Formula; Symmetry; Case; Method; Remark; Result; measured
TiHfS2Se2; Pm; 2D form, 1 ML; PBE+D3(BJ); -; electron affinity (EA) 5.45 eV; -
IrTiSi2(010) surface; Pmc2_1; slab thickness = 14.0 Å; DFT-r2SCAN; -; work function φ 4.75 eV; -
NbYSe4; P2/m; 2D form, 1 ML; PBE+D3(BJ); -; "⟨d_NN⟩ 2.632 Å; vertical height h between the lowest and highest atoms 3.256 Å; lattice parameter a 3.686 Å; b 6.671 Å"; -
GaIn2PAs2; Cm; -; DFT-PBEsol; -; incompressibility 63 GPa; -
FeB-type MnB; Pnma; (001) surface, 8.2 Å film; DFT-PBE; -; "⟨d_NN⟩ 1.935 Å; slab thickness between the outermost nuclei 6.999 Å; minimum interatomic distance 1.697 Å"; -
elemental silicon-II(110) surface; -; slab thickness = 21.9 Å; SCC-DFTB (tight binding); -; surface energy γ 1.08 J/m2; Si (Fd-3m): surface energy 1.81 J/m² (single crystal, (110) face, double cantilever beam)
tungsten digermanide (WGe2); I4/mmm; (001) face, slab thickness = 8.2 Å; DFT-PBEsol; -; work function φ 4.57 eV; -
Mg4TeSe3(11-20) surface; R3m; slab thickness = 8.7 Å; DFT-PBEsol; -; VBM depth below vacuum 5.75 eV; -
tetragonal tungsten silicide(110) surface; -; slab thickness = 9.1 Å; PW91; -; work function φ 4.37 eV; WSi2 (I4/mmm): work function 4.62 eV
ZnAgScPr(110) surface; P4mm; slab thickness = 4.7 Å; DFT-PBEsol; doubtful; electronic density of states near the Fermi level (within about 0.2 eV) 2.316 states/eV per atom; -
zincite (zinc monoxide); -; (10-10) face, slab thickness = 11.4 Å; Tersoff (force field); -; surface energy γ 0.59 J/m2; -
GaAlTe2; -; Pb at the Ga position (Pb_Ga) in a sheet, 12.5% Pb doping; PBEsol+D3(BJ); -; work function φ 4.11 eV; -
rock-salt lead monotelluride; Fm-3m; -; CHGNet 0.3.0 (machine-learned potential); -; average volume per atom 35.5 Å³ per atom; volume 33.61 Å³/atom (298 K, diffraction)
AlV; P-6m2; -; DFT-PBEsol; -; "lattice parameter a 2.736 Å; unit-cell edge length c 4.381 Å; ρ 4.556 g cm⁻³; ⟨d_NN⟩ 2.700 Å; minimum interatomic distance 2.700 Å"; -
Al4As3Sb; Cm; (010) surface, 6.2 Å film; HSE06@PBE; -; electron affinity (EA) 4.76 eV; -
ZrHf5N6(100) surface; C2/m; slab thickness = 4.8 Å; DFT-PBE; -; "⟨d_NN⟩ 2.168 Å; slab thickness between the outermost nuclei 3.142 Å; minimum interatomic distance 2.135 Å"; -
In2PdAg5Au2; Pm; -; DFT-PBEsol; -; E_form -0.04 eV/atom; -
delta-hafnium(III) nitride(001) surface; -; slab thickness = 6.8 Å; MACE-MPA-0 (machine-learned potential); -; surface energy γ 1.43 J/m2; -
HgSr; Pm-3m; -; RPBE; -; electronic density of states near the Fermi level (within about 0.2 eV) 0.596 states/eV per atom; -
AuAg; -; (11-20) film, about 9 Å thick ({110} on the underlying cubic axes); DFT-PBE; -; "lattice parameter a 5.064 Å; b 5.109 Å; ⟨d_NN⟩ 2.844 Å; vertical height h between the lowest and highest atoms 7.282 Å"; -
Ni3Al4; C2/m; -; EAM (force field); -; "polycrystalline shear modulus in the Voigt-Reuss-Hill approximation 41.99 GPa; polycrystalline Young's modulus (Hill) 114.1 GPa"; -
tritin tetranitride (Sn3N4); P31c; Ce at the Sn position (Ce_Sn) (site 1 of 2), 1 out of 12; DFT-r2SCAN; doubtful: it includes the strain energy of another functional's geometry; ΔE_sub -3.15 eV; -
WMoSSe3; P3m1; neutral W-on-Mo antisite, 24-atom cell, from the pure elements; DFT (LDA); doubtful: it includes the strain energy of another functional's geometry; ΔE_f 0.27 eV; -
SnGe2SiO8; C2/m; Cl at the O position (Cl_O) (next to 2 Ge and 1 Si), 12.5% Cl doping; DFT-r2SCAN; -; "lattice parameter a 9.760 Å; b 5.887 Å; unit-cell edge length c 4.924 Å; mean dopant-site bond length (CN = 3) 2.484 Å; ΔV_atom/V_atom 19.92 %"; -
Cd2SSe(110) surface; P4/mmm; slab thickness = 10.9 Å; MACE-MPA-0 (machine-learned potential); -; surface energy γ 0.20 J/m2; -
Al3InSc2N6; P31m; -; TPSS; -; "computed largest E_g near the Fermi energy 2.627 eV; computed ε(lowest unoccupied) − ε(highest occupied) 2.627 eV"; -
Re3Te2Se2Br; P-1; sheet, 2 layers; HSE06@PBE; -; computed bandgap energy 1.29 eV; -
HfVTe4; P2/m; Bi substituting for V, 1 in 4; rev-vdW-DF2; -; ΔE_sub 1.08 eV; -
AlSrGe(11-20) surface; P-6m2; slab thickness = 4.3 Å; DFT-PBE; -; work function φ 3.42 eV; -
NbHf4N5; R-3m; -; DFT-r2SCAN; -; "lattice parameter a 3.181 Å; unit-cell edge length c 38.85 Å"; -
SiGe; P3m1; neutral H interstitial, 32-atom cell, Ge-rich; DFT-PBEsol; -; ΔE_f 1.46 eV; -
SbGaSe2S; -; sheet; DFT-PBE; -; computed bandgap energy 0.64 eV; -